C14N4Cl4F6 (P-1): calculated and measured properties

Volume. Experiment gives 13.59 Å³/atom (100 K, diffraction). Calculations give 13.17 Å³/atom with r2SCAN+rVV10.